First-principles data

crystal	space group	method	volume per atom [Å³/atom]	measured
Mg6InBi5	P-1	PET-MAD-S 1.6 (machine-learned potential)	28	-
monoclinic Cu2ZnSnSeTe3	#8	PET-OMAD-S (machine-learned potential)	27	-
monoclinic ordered Mg0.4Cd0.6S0.2Se0.8	#8	DFT-PBEsol	27	-
L10 FeNi	#123	SevenNet-0 (machine-learned potential)	11	volume = 11.49 Å³/atom (diffraction)
Mn3In2Al	P2/m	DFT-r2SCAN	17	-
orthorhombic Nb2IrPdSi2 (niobium iridium palladium silicide)	#26	MACE-MPA-0 (machine-learned potential)	15	-
tetragonal intermetallic NiCuAl2	#123	DFT-r2SCAN	12	-
monoclinic Sn2GeTe3Se	#8	DFT (LDA)	29	-
tetragonal intermetallic FePd3	#139	DFT-r2SCAN	14	-
Ta3AgAu	I4mm	DFT-r2SCAN	18	-
tetragonal intermetallic Ta5WSn2	#115	DFT-PBEsol	18	-
Hf2ZrS3Se3	Cm	rev-vdW-DF2	24	-